TlGaSeTe (space group R3m)
functional: PET-OMAD-S+D3(BJ) (machine-learned potential)
elastic constant C44: 14.61 GPa
Poisson's ratio (Hill average): 0.291

Nb2MoRu (space group Fm-3m)
functional: DFT (LDA)
Poisson's ratio (Hill average): 0.313
longitudinal speed of sound in a polycrystal: 6.289 km/s
transverse speed of sound in a polycrystal: 3.283 km/s
elastic Debye temperature: 439.0 K

MoAu5 (space group P2/m), (001)-plane biaxial strain: -1.6%
functional: DFT (PBEsol)
lattice constant a: 4.200 Å
lattice constant b: 3.974 Å
lattice constant c: 6.377 Å
density: 17.85 g/cm³
mean distance to the nearest neighbour: 2.799 Å
shortest distance from Mo to its first shell of neighbours: 2.798 Å

Ba2CdSe2F2 (space group P-4m2), under +1.2% shear between [100] and [001]
functional: PET-MAD-S 1.6 (machine-learned potential)
energy relative to the unstrained cell: 0.360 meV/atom
shear stress: 0.384 GPa

Na2SeO4 (space group Cmcm), -0.75% uniaxial strain along [010]
functional: DFT (PBEsol)
hole mass (harmonic mean over directions): 3.241 m_e
energy relative to the unstrained cell: 0.240 meV/atom
uniaxial stress, positive in tension: -0.486 GPa

C8H4As2 (space group P2_1/c)
functional: PET-MAD-S 1.6 (machine-learned potential)
remark: doubtful: it includes the strain energy of another functional's geometry
formation energy: 0.4 eV/atom

zinc-blende CuCl (space group F-43m)
functional: PET-MAD-S 1.6 (machine-learned potential)
volume: 19 Å³/atom
expt.: volume 19.90 Å³/atom (diffraction)

SrIr3Ga2 (space group P6/mmm)
functional: SG4
volume: 17 Å³/atom